First-principles data

Calculations on RhNiAgIn₃ (space group Amm2) ((001)-plane biaxial strain: +1%) with SevenNet-0 (machine-learned potential) yield a volume per atom of 18 Å³/atom. Calculations on FeCr₂S₄ (space group Fd3̄m) (uniaxial [001] strain of -0.5%) with PET-OMat-S (machine-learned potential) yield a volume per atom of 18 Å³/atom. As measured, unstrained FeCr2S4 (Fd-3m) has a volume of 17.85 Å³/atom (diffraction).